DFT results

[PW91] cubic perovskite PbCsI3: conduction-band effective mass = 0.18 mₑ
[PET-OMAD-S (machine-learned potential)] tetragonal ordered InP0.5As0.5 (space group P-4m2), under biaxial strain of +1% in the (110) plane: lowest Γ-point phonon frequency excluding acoustic modes (imaginary reported as negative) = 58.30 1/cm
[HSE06@PBE] NiAs-type BaO, under uniaxial strain of -0.8% in the [1-100] direction: calculated band gap E_g = 4.0 eV; vs experimental value: unstrained BaO (rocksalt, Fm-3m): band gap 4.0 eV
[MACE-MPA-0 (machine-learned potential)] trigonal Ta3HfC2P2 (space group P3m1): lowest Γ-point phonon frequency excluding acoustic modes (imaginary reported as negative) = 49.47 1/cm
[HSE06@PBE] Al2CaS4, 2D slab: calculated band gap E_g = 2.9 eV
[MACE-MPA-0 (machine-learned potential)] orthorhombic AlGaInN3 (space group Cmc21), at 2.5 GPa: average volume per atom = 12 Å3/atom
[DFT-PBE] trigonal AlGaNP (space group P3m1): E_f = -0.4 eV per atom
[DFT-HSE06] cubic HgCs2S (space group Fm-3m): calculated E_g (direct) = 2.615 eV
[MACE-MPA-0 (machine-learned potential)] orthorhombic Pd2Pt3Fe (space group Pmmm): E_f = -0.1 eV per atom
[DFT-PBEsol] cubic Al12W (space group Im-3): cell length a = 7.540 Å, theoretical density = 3.933 g/cm³, mean nearest-neighbour distance = 2.717 Å; vs experimental value: a = 7.58 Å (powder diffraction), density 3.88 g/cm³ (cubic)
[DFT-PBEsol] Li2ZrF6 (space group P-31m), -1% biaxial strain in the (0001) plane (remark: without LO-TO splitting): highest Γ-point phonon frequency = 574 1/cm
[DFT-PBE] monoclinic In2B2N3As (space group Cm), at 2.5 GPa: average volume per atom = 13 Å3/atom